Formula & Symmetry & Method & Volume per atom [Å3/atom] & experiment \\
\hline
Mn2GeSi4O12 & P-1 & r²SCAN+U+rVV10 & 12.0 & - \\
Mg3NiSi4P8 & C2 & r2SCAN meta-GGA & 20.0 & - \\
Ag11GaMoAs3Se16 & Pm & r²SCAN+rVV10 & 25.1 & - \\
Pd2Hg5 & Ibam & r2SCAN meta-GGA & 20.3 & Pd2Hg5 (P4/mbm): volume 19.39 Å³/atom (diffraction) \\
Sm6Ni16Si7 & Fm-3m & r2SCAN meta-GGA & 14.2 & - \\
AlTiO3F & P42/m & r2SCAN meta-GGA & 9.9 & - \\
Zr4Au2C3 & P-3m1 & r2SCAN meta-GGA & 15.6 & - \\
Li4Sr3Si2N6 & C2/m & PBE0 & 12.1 & - \\